First-principles data

1. Zn4Al3InN4O4 in P1: r2SCAN ΔE_f -1.5 eV atom⁻¹
2. Ca2Pd2Ga in C2/c: HSE06 (remark: doubtful: it includes the strain energy of another functional's geometry) ΔE_f -0.9 eV atom⁻¹
3. Y3GaSe2 in No. 71: r2SCAN ΔE_f -1.7 eV atom⁻¹
4. Cu8In in No. 139: PET-OMat-S (machine-learned potential) ΔE_f 0.0 eV atom⁻¹
5. PbCu2O2 in No. 141: r2SCAN ΔE_f -0.7 eV atom⁻¹
6. Ga6P5As in No. 5: r2SCAN+D3(BJ)-ATM ΔE_f -0.5 eV atom⁻¹
7. SrNi2P2 in No. 139: LDA (remark: doubtful: it includes the strain energy of another functional's geometry) ΔE_f -0.9 eV atom⁻¹
8. Mg3Hf3Zr in No. 176: N12 (remark: doubtful: it includes the strain energy of another functional's geometry) ΔE_f 0.1 eV atom⁻¹
9. ordered ScGa2Al0.5In0.5O6 in No. 5: MACE-MPA-0 (machine-learned potential) ΔE_f -2.5 eV atom⁻¹
10. VSCl in No. 12: optPBE-vdW (remark: doubtful: it includes the strain energy of another functional's geometry) ΔE_f -1.3 eV atom⁻¹
11. NaCeSe2 in R-3m: HSE06 (remark: doubtful: it includes the strain energy of another functional's geometry) ΔE_f -2.1 eV atom⁻¹
12. SrMg2Cu2Sn2 in No. 166: PET-MAD-S 1.6 (machine-learned potential) ΔE_f -0.3 eV atom⁻¹
13. AlGa2Si3P3 in No. 8: LDA (remark: doubtful: it includes the strain energy of another functional's geometry) ΔE_f -0.3 eV atom⁻¹
14. MgCd2HgSeTe3 in P1: PBEsol (remark: doubtful: it relaxed to a cell whose proportions differ from the given one's by over 8%) ΔE_f -0.5 eV atom⁻¹
15. LaYNi4Sn2 in P-6m2: r2SCAN ΔE_f -0.5 eV atom⁻¹
16. ordered MoSe1.8Te0.2 in No. 8: rev-vdW-DF2 ΔE_f -0.6 eV atom⁻¹
17. RuCo4Al5 in No. 123: HSE06 (remark: doubtful: it includes the strain energy of another functional's geometry) ΔE_f -0.5 eV atom⁻¹
18. ordered CdSe0.5Te0.5 in No. 122: LDA (remark: doubtful: it includes the strain energy of another functional's geometry) ΔE_f -0.4 eV atom⁻¹
19. Ir3RuO8 in No. 148: MACE-MPA-0 (machine-learned potential) ΔE_f -0.9 eV atom⁻¹
20. Sc5S2 in C2/c: r2SCAN+D3(BJ) (remark: doubtful: it includes the strain energy of another functional's geometry) ΔE_f -1.2 eV atom⁻¹
21. YZnSn2 in No. 129: HSE06 (remark: doubtful: it includes the strain energy of another functional's geometry) ΔE_f -0.5 eV atom⁻¹
22. Ir3Si in No. 140: PBEsol ΔE_f -0.4 eV atom⁻¹ [observed: formation enthalpy = -36.7 kcal/mol (298 K)]
23. Ru2PtGa3 in No. 123: HSE06 (remark: doubtful: it includes the strain energy of another functional's geometry) ΔE_f -0.6 eV atom⁻¹
24. ZrOsAs in No. 189: GAM (remark: doubtful: it includes the strain energy of another functional's geometry) ΔE_f -0.5 eV atom⁻¹
25. Fe3N2 in Pnma: PET-OMat-S (machine-learned potential) ΔE_f 0.1 eV atom⁻¹
26. ordered In0.75Ga0.25Se, two-dimensional crystal: PBEsol ΔE_f -0.5 eV atom⁻¹
27. Sr3Fe2SnO9 in No. 164: PBEsol ΔE_f -2.1 eV atom⁻¹
28. Y2Ni2Te in No. 187: LDA (remark: doubtful: it includes the strain energy of another functional's geometry) ΔE_f -0.8 eV atom⁻¹
29. Ca3NiMnO6 in No. 167: r2SCAN (remark: not the ground state) ΔE_f -2.6 eV atom⁻¹
30. α-RbN3: PET-OMat-S (machine-learned potential) ΔE_f -0.2 eV atom⁻¹ [observed: formation enthalpy = -0.2929 kJ/mol (thermochemical measurement)]
31. Sn2Ge2Si3C in No. 6: WC (remark: doubtful: it includes the strain energy of another functional's geometry) ΔE_f 0.4 eV atom⁻¹
32. Y8CuAu5Zn2 in No. 139: MACE-MPA-0 (machine-learned potential) ΔE_f -0.7 eV atom⁻¹